compound  symmetry  theory  result  observed
BaSr₂MgSe₄  Cmcm  r²SCAN+rVV10  pressure derivative of the band gap -34.7 meV/GPa; calculated band gap volume deformation potential 1.46 eV; calculated volume deformation potential of the minimum direct band gap 1.15 eV; inverse volume compressibility 42.1 GPa  -
MgGaVO4  Imma  r²SCAN+U  pressure derivative of the band gap -5.0 meV/GPa; calculated band gap volume deformation potential 0.96 eV; calculated volume deformation potential of the minimum direct band gap 0.34 eV; d ln M/d ln V 0.24; inverse volume compressibility 194 GPa  -
GeAs₂Te₄  R3̄m  r²SCAN+rVV10  pressure derivative of the band gap -111 meV/GPa; calculated band gap volume deformation potential 3.78 eV; inverse volume compressibility 34.1 GPa  -
BiCuO(AsO₄)  P1̄  r2SCAN meta-GGA  pressure derivative of the band gap -83.5 meV/GPa; calculated band gap volume deformation potential 3.41 eV; calculated volume deformation potential of the minimum direct band gap 3.86 eV; d ln M/d ln V 0.00; inverse volume compressibility 40.8 GPa  -
W₂O₃(PO₄)₂  Pnma  r2SCAN meta-GGA  pressure derivative of the band gap -1.9 meV/GPa; calculated band gap volume deformation potential 0.07 eV; calculated volume deformation potential of the minimum direct band gap -0.38 eV; inverse volume compressibility 38.4 GPa  -
BaTeF6  P21/c  r2SCAN meta-GGA  pressure derivative of the band gap -62.8 meV/GPa; calculated band gap volume deformation potential 2.12 eV; calculated volume deformation potential of the minimum direct band gap 2.12 eV; inverse volume compressibility 33.8 GPa  -
Cu2V2O7  C2/m  r2SCAN meta-GGA  pressure derivative of the band gap -26.3 meV/GPa; calculated band gap volume deformation potential 0.62 eV; calculated volume deformation potential of the minimum direct band gap 1.08 eV; d ln M/d ln V 0.01; inverse volume compressibility 23.5 GPa  Cu2V2O7 (C2/c): bulk modulus 53.9 GPa (single crystal, single-crystal X-ray diffraction in helium)
VIrZn₂  F4̄3m  r2SCAN meta-GGA  pressure derivative of the band gap -2.1 meV/GPa; calculated band gap volume deformation potential 0.43 eV; calculated volume deformation potential of the minimum direct band gap -1.06 eV; inverse volume compressibility 200 GPa  -